{"compound": "half-Heusler ZrCoBi", "method": "r2SCAN", "lowest optical-branch frequency at the BZ center (negative for an imaginary mode) [cm⁻¹]": 176.7, "κ_l,avg (300 K) [W/mK]": 17.72, "isotopically pure lattice thermal conductivity κ_pure at 300 K, averaged over x, y and z [W/mK]": 18.11, "measured": "thermal conductivity = 9 W/(m K) (polycrystal, 295 K, less the electrons' part)"}